Calculated properties

tetragonal Nb7Mo [I4/mmm] / HSE (remark: doubtful: the k-mesh, or the interpolation on it, may be too coarse) / elastic constant C11: 196.5 GPa / elastic constant C12: 232.4 GPa / elastic constant C44: -7.55 GPa
trigonal FeIr2 [P-3m1], spins parallel / LDA / largest spin moment on one atom: 1.895 μB
3R-Lu2CCl2 / TASK / calculated band gap: 1.73 eV
triclinic Ba2Sr2SnS5 [P1], P1 order with 56% unlike pairs / vdW-DF2 (remark: doubtful) / hole mass (harmonic mean over directions): 0.704 m_e
trigonal Yb2O2S [P-3m1], at 3 GPa / PET-OMat-S (machine-learned potential) / shear modulus (Hill average): 69.73 GPa / Young's modulus (Hill average): 179.1 GPa / elastic constant C11: 225.7 GPa / elastic constant C12: 112.1 GPa / elastic constant C13: 89.83 GPa / elastic constant C33: 214.2 GPa
rhombohedral MgNi4Ga3 [R-3m] / PET-OMat-S (machine-learned potential) / shear modulus (Hill average): 44.12 GPa / Young's modulus (Hill average): 119.1 GPa / elastic constant C11: 225.9 GPa / elastic constant C12: 103.6 GPa / elastic constant C13: 75.53 GPa / elastic constant C33: 231.1 GPa
RbN3 [R-3m] / GGA-PBEsol / volume: 23.1 Å³ per atom
triclinic C7H5N3S6 [P-1] / HSE06+D3 / density: 1.801 g/cm³ / mean distance to the nearest neighbour: 1.359 Å / lattice constant a: 8.613 Å / lattice constant b: 9.301 Å / lattice constant c: 9.396 Å / mean distance from the S site to its first shell of neighbours: 1.661 Å
Nb2BiN6 [C2/m] / r²SCAN / mean distance from the N site to its first shell of neighbours: 2.070 Å
TiPtGe [P4/nmm], +0.75% biaxial strain in the (001) plane / LDA (VWN) / density of states within about 0.2 eV of the Fermi level: 0.335 states/eV per atom
CaAu2 [P6/mmm] / GGA-PBEsol / lowest optical phonon at the zone centre (negative if imaginary): 50.59 cm⁻¹
orthorhombic V2Pt3 [Immm] / PBEsol+DMFT / largest lasting moment of a d shell in the paramagnet: 0.379 μB / largest instantaneous moment of a d shell: 1.948 μB / mass enhancement of the quasiparticles: 1.347
orthorhombic ordered Si0.5Ge0.2Sn0.3 [Imm2] / N12 / density of states within about 0.2 eV of the Fermi level: 0.037 states/eV per atom
orthorhombic ordered In0.75Ga0.25As0.5Sb0.5 [Pmm2], +3% biaxial strain in the (001) plane / HSE (remark: doubtful: the gap is so narrow that the bands may be crossed or inverted) / calculated smallest direct gap: 0.165 eV
tetragonal SbO2 [I41/amd], on the lattice of BiO2 / GGA-PBEsol / calculated band gap: 0.00 eV [observed: unstrained SbO2 (Pna21): band gap 3.26 eV (powder, UV-vis absorption at room temperature)]
orthorhombic Ta5Ga6 [Cmmm], at 10 GPa / r²SCAN / volume: 15.3 Å³ per atom
rhombohedral Be2Cd3Se2Te3 [R3m] / PET-OMat-S (machine-learned potential) / energy of formation: -0.39 eV per atom
tetragonal Sr2RhCdN [P4/mmm] / MS0 / density of states within about 0.2 eV of the Fermi level: 0.375 states/eV per atom
monoclinic Au2AgCu2Ga2 [C2/m] / GGA-PBEsol / volume: 14.8 Å³ per atom
In5NPSb3 [Cm] / SevenNet-l3i5 (machine-learned potential) / shear modulus (Hill average): 16.76 GPa / Young's modulus (Hill average): 44.27 GPa / Poisson's ratio (Hill average): 0.321 / longitudinal speed of sound in a polycrystal: 3.382 km/s / transverse speed of sound in a polycrystal: 1.736 km/s / elastic Debye temperature: 187.6 K
Au2AlGaSSe3 [P1], on the lattice of Ag2AlGaSSe3 / evGW0@r2SCAN / calculated band gap: 2.46 eV
tetragonal Cu5Sn4 [I4/mmm] / PET-MAD-S 1.6 (machine-learned potential) (remark: without LO-TO splitting) / top optical phonon: 190 cm⁻¹
orthorhombic YCrFeCoC [Pmmm], -1.5% biaxial strain in the (001) plane / GGA-PBEsol / longest distance from C to its first shell of neighbours: 2.001 Å / strain normal to the (001) plane: 0.819 %
B2 SrO / LDA / volume: 14.0 Å³ per atom [observed: SrO (Fm-3m): volume 17.19 Å³/atom (298 K, diffraction)]
Cu3CS4 [I-42m], +0.5% uniaxial strain along [001] / r2SCAN-L (remark: doubtful: the average over energy may be far from the value at the Fermi level itself, and can even change the other way) / density of states within about 0.2 eV of the Fermi level: 0.650 states/eV per atom
monoclinic Pd2GaS3 [Cm] / MACE-MPA-0 (machine-learned potential) / lowest optical phonon at the zone centre (negative if imaginary): 57.53 cm⁻¹
triclinic C18H4F4N4S4 [P-1], at 1.5 GPa / HSE06+D3 / calculated smallest direct gap: 2.227 eV / hole mass (harmonic mean over directions): 1.573 m_e
tetragonal MgLi2SnSe4 [I-4] / r2SCAN+SOC / energy of formation: -1.10 eV per atom
hexagonal Mn3O [P6322], on the lattice of Mn3N / HSE / largest spin moment on one atom: 3.289 μB
rhombohedral Fe2Co2Si [R-3m] / GGA-PBEsol / energy of formation: -0.32 eV per atom
orthorhombic Mn2FeAl5 [Amm2] / HSE / density of states within about 0.4 eV of the Fermi level: 0.283 states/eV per atom / spin polarisation near the Fermi level: -32.94 % / largest spin moment on one atom: 3.327 μB
Mg3HfTi2Ag6 [Cmmm] / GGA-PBEsol / net moment: 0.14 μB per atom